Simulation summary

Compound & Space group & Case & Functional & Remark & Volume [Å³/atom] & expt. \\
\hline
BaZnO2 & Cmcm & -1% biaxial strain in the (001) plane & WC & - & 15 & unstrained BaZnO2 (P3121): volume 16.84 Å³/atom (diffraction) \\
beryllium sulfide & No. 194 & - & r²SCAN+rVV10 & - & 12 & - \\
Ba2CrNbS4O2 & No. 139 & - & r²SCAN & not the ground state & 19 & - \\
sphalerite (zinc sulfide) & - & - & AM05 & - & 20 & volume 19.09 Å³/atom (diffraction) \\
AgSb & No. 38 & - & GGA-PBEsol & - & 23 & - \\
CaZn3SeTe3 & R3m & at 4 GPa & GGA-PBEsol & - & 27 & - \\
MgMnPt4Au2N2 & I4/mmm & - & HISS & not the ground state & 14 & - \\
SrAuCuGe2 & No. 119 & - & rMS-RPBEl & - & 20 & - \\